DFT (PBEsol) predicts that a Ge2N2O(010) slab in #36 (8.8-Å-thick slab) (remark: doubtful: it includes the strain energy of another functional's geometry) has a surface energy of 1.58 J/m2.
DFT-LDA predicts that a CoNiGeSi(001) slab in #11 (5.8-Å-thick slab) has a work function of 4.34 eV.
DFT (PBE) gives ordered In0.6Al0.4P in #160 a lattice constant a of 4.084 Å, a lattice constant c of 50.16 Å, a density of 3.805 g/cm³, a mean distance to the nearest neighbour of 2.467 Å and a shortest distance between two atoms of 2.372 Å.
GLLB-SC gives zinc-blende AlP in #216 a hole mass (harmonic mean over directions) of 0.392 m_e.
MACE-MPA-0 (machine-learned potential) gives a substitutional bromine impurity at the sulfur site (Br(S)) (next to 3 Mo) in TaMoS4 in #187 (on 1 of 16 sublattice sites) (remark: doubtful: it includes the strain energy of another functional's geometry) a substitution energy of 1.12 eV.
DFT (PBEsol) gives a Ti2CuAl(110) slab in #47 (4.6-Å-thick slab) a surface energy of 1.91 J/m2.
PBE+D3 predicts that a sheet of Pb3SnI8 in #10 (thickness of 2 layers) has an ionization energy of 6.03 eV.
HSE06@PBE gives the (110) surface of LiBO2 in I-42d (7.4 Å film) a calculated smallest direct gap of 7.299 eV. Experiment gives bulk LiBO2 (P21/c) an optical gap of 7.56 eV (vacuum-UV transmission cutoff).